Task: estimate the HSE06@PBE result for orthorhombic KRbFBr (space group Pmmm, #47).
Answer: computed minimum direct band gap 5.817 eV

Task: estimate the SevenNet-0 (machine-learned potential) result for tetragonal SrFeNO2 (space group P4/mmm, #123) (biaxial ε_∥ = +1%, (001) plane).
Answer: ΔE vs. the undeformed cell 1.476 meV atom⁻¹ and average in-plane stress (tensile positive) 1.988 GPa

Task: estimate the GW (G0W0@PBE) result for cubic barium titanium oxide (space group Pm-3m, #221).
Answer: computed band gap 2.93 eV
Measurements on BaTiO3 (Pm-3m) find a band gap of 3.41 eV (thermal gap from high-temperature equilibrium conductivity (above 600 C), conductivity minimum vs PO2).

Task: estimate the r2SCAN+D3(BJ) result for LiO8 (space group C2/m) (+2% biaxial strain in the (001) plane, other dimensions held).
Answer: computed band gap 0.00 eV

Task: estimate the DFT (r2SCAN) result for hexagonal SrCuSb (space group P6_3/mmc, #194) (+3% biaxial (0001) strain at constant perpendicular cell length).
Answer: ΔE vs. the undeformed cell 21.16 meV atom⁻¹ and average in-plane stress (tensile positive) 4.133 GPa

Task: estimate the Stillinger-Weber (force field) result for tetragonal ordered Cd0.5Zn0.5Se (space group P-4m2, #115).
Answer: mean atomic volume 25.1 A^3/atom

Q: What does PET-OMat-S+D3(BJ) (machine-learned potential) give for monoclinic ordered Mg0.125Zn0.875O (space group Cm, #8) ([100] axis strained uniaxially by +3%)?
A: The ΔE vs. the undeformed cell is 4.526 meV atom⁻¹ and the longitudinal stress in uniaxial tension (+) or compression (−) is 4.000 GPa.

Q: What does DFT-PBE give for a sheet of TaAsCl (+3.2% uniaxial strain along a shortest lattice vector)?
A: The computed band gap is 0.00 eV.

Q: What does DFT-PBEsol give for monoclinic ordered CoPdGe0.5Si1.5 (space group Pm, #6) (at the lattice parameters of Co2Ni2GeSi3)?
A: The near-Fermi-level density of states (DOS, window half-width ≈ 0.2 eV) is 0.258 states/eV per atom.

Task: estimate the PBE0@PBE result for Ga4SeS3 (space group P3m1) (-0.75% biaxial strain in the (0001) plane).
Answer: computed minimum direct band gap 3.065 eV

Task: estimate the rev-vdW-DF2 result for ReSSe (space group P63mc) (at 4 GPa).
Answer: near-Fermi-level density of states (DOS, window half-width ≈ 0.2 eV) 0.708 states/eV per atom

Q: What does DFT-PBE give for WC-type niobium mononitride?
A: The a-axis lattice constant is 2.960 angstrom, the c is 2.881 angstrom, the mass density is 8.119 g/cm^3 and the average nearest-neighbor distance ⟨d_NN⟩ is 2.235 angstrom.
As measured, it has a = 2.95, c = 2.772 Å (WC type, N-deficient, NbN0.80-NbN0.90). As measured, NbN (δ, cubic, B1 (rock-salt), Fm-3m) has a density of 8.47 g/cm³ (calculated from X-ray lattice constants).

Task: estimate the DFT-PBE result for tetragonal Sr4V3O10 (space group I4/mmm, #139).
Answer: a-axis lattice constant 3.850 angstrom, c 28.23 angstrom, mass density 5.264 g/cm^3, average nearest-neighbor distance ⟨d_NN⟩ 2.098 angstrom, d_min(O–first shell) 1.925 angstrom and maximum distance from O to its first-shell neighbors 1.982 angstrom

Q: What does DFT (LDA) give for monoclinic AlBN2 (space group C2/m, #12)?
A: The mean atomic volume is 10.4 A^3/atom.

Task: estimate the DFT (LDA) result for tetragonal Pt3Fe (space group P4/mmm, #123) ([100] axis strained uniaxially by +0.8%).
Answer: c 3.793 angstrom, mass density 18.91 g/cm^3, average nearest-neighbor distance ⟨d_NN⟩ 2.696 angstrom, d_min(Fe–first shell) 2.696 angstrom, maximum distance from Fe to its first-shell neighbors 2.724 angstrom and average Poisson strain -0.278 %
Measurements on unstrained Pt3Fe (isoferroplatinum, Pm-3m) find a density of 18.42 g/cm³ (calculated from X-ray cell).

Q: What does PBE+D3(BJ) give for rock-salt NaBr (space group Fm-3m) (+2.4% biaxial strain in the (001) plane, other dimensions held)?
A: The static dielectric constant ε_0 is 6.9.
In the lab, unstrained NaBr (NaCl type, Fm-3m) shows a static permittivity of 6.4 (infrared reflectivity oscillator fit).

Task: estimate the PET-OMAD-S (machine-learned potential) result for orthorhombic ordered Sc0.25Ga0.5Al0.25N (space group Cmmm, #65) (at the lattice parameters of ScIn2AlN4).
Answer: softest optical mode frequency at q = 0 (negative if unstable) -163.1 cm^-1

Task: estimate the DFT-PBEsol result for rhombohedral ordered Cd0.5Hg0.5Te (space group R3m, #160) ([0001] axis strained uniaxially by +4.5%).
Answer: ΔE vs. the undeformed cell 11.17 meV atom⁻¹ and longitudinal stress in uniaxial tension (+) or compression (−) 2.423 GPa

Q: What does GW (G0W0@PBE) give for tetragonal calcium titanium oxide (space group P4mm, #99)?
A: The computed band gap is 3.98 eV.
As measured, CaTiO3 (Pnma) has a band gap of 3.4 eV (single crystal).

Task: estimate the PBE+D3(BJ) result for rhombohedral elemental antimony (space group R-3m, #166) (remark: doubtful).
Answer: near-Fermi-level density of states (DOS, window half-width ≈ 0.4 eV) 0.465 states/eV per atom and energy relative to the R-3m phase -9.18 meV atom⁻¹

Q: What does MACE-MPA-0 (machine-learned potential) give for trigonal MoVC2 (space group P-3m1, #164)?
A: The mean atomic volume is 10.0 A^3/atom.

Q: What does r2SCAN+rVV10 give for NiPS4 (space group C2/m)?
A: The net spin moment is 0.17 Bohr magnetons per atom.

Q: What does DFT-PBE give for tetragonal ordered InP0.5As0.5 (space group P-4m2, #115) ([100] axis strained by +3%, remaining dimensions unchanged)?
A: The average nearest-neighbor distance ⟨d_NN⟩ is 2.631 angstrom, the d_min(P–first shell) is 2.610 angstrom and the maximum distance from P to its first-shell neighbors is 2.634 angstrom.

Q: What does DFT (r2SCAN) give for Na2Co4Zn2O7 (space group P42nm)?
A: The net spin moment is 0.00 Bohr magnetons per atom.